Simulation summary

NiWO4 (space group P2/c) by PBE -> ω_max(Γ) with LO-TO splitting 817 cm⁻¹
AlB2-type TbB2 by r2SCAN0 -> mean atomic volume 12.2 Å³ per atom [expt.: volume = 12.20 Å³/atom (diffraction)]
Cs2AgBiCl6 double perovskite by vdW-DF-cx -> formation energy per atom -1.50 eV atom⁻¹
ZnAl2O4 spinel by LDA -> formation energy per atom -2.99 eV atom⁻¹ [expt.: formation enthalpy = -2071.1 kJ/mol, or -3.0665 eV/atom (cubic, 298 K)]
CoCr2O4 spinel by MS2 -> spin magnetic moment of Co 2.36 μB, spin magnetic moment of Cr 2.37 μB
alpha-ZrW2O8, on the r2SCAN structure by r2SCANh -> calculated smallest direct gap 5.07 eV [expt.: band gap = 4.0 eV (powder)]
Tl2Hg3Te4 (space group C2/c), on the r2SCAN+rVV10 structure by G₀W₀@r2SCAN, plus r2SCAN's shift by spin-orbit coupling -> calculated band gap 1.28 eV [expt.: optical gap = 0.9 eV (at an unstated temperature)]
downeyite (SeO2) by rVV10 -> mean atomic volume 15.2 Å³ per atom [expt.: volume = 14.58 Å³/atom (139 K, diffraction)]
cyanospinel K2Zn(CN)4 by PBEsol -> mean atomic volume 22.0 Å³ per atom [expt.: volume = 22.41 Å³/atom (diffraction)]
ThO2 (space group Fm-3m) by LDA -> mean atomic volume 14.0 Å³ per atom [expt.: volume = 14.57 Å³/atom (diffraction)]
demicheleite-(Br) (BiSBr) by vdW-DF-cx -> mean atomic volume 26.7 Å³ per atom [expt.: volume = 26.00 Å³/atom (diffraction)]
HfB2O5 (space group P2_1/c) by PET-OMat, Reuss's bound at 300 K, on a structure that the potential relaxed and DFT didn't -> compression modulus 207 GPa [expt.: bulk modulus = 223 GPa (single crystal, synchrotron single-crystal X-ray diffraction in a diamond anvil cell)]
HfAu2 (space group I4/mmm) by LAK -> mean atomic volume 19.1 Å³ per atom
celestine (SrSO4) (space group Pnma) by vdW-DF3-opt2 -> formation energy per atom -2.38 eV atom⁻¹ [expt.: formation enthalpy = -2.5101 eV/atom (298 K)]
pyrochlore Sn2Ta2O7 by vdW-DF2 -> mean atomic volume 14.7 Å³ per atom [expt.: volume = 13.08 Å³/atom (diffraction)]
zinc-blende GaN by vdW-DF2 -> unit-cell edge length a 4.638 Å [expt.: a = 4.5 Å (cubic)]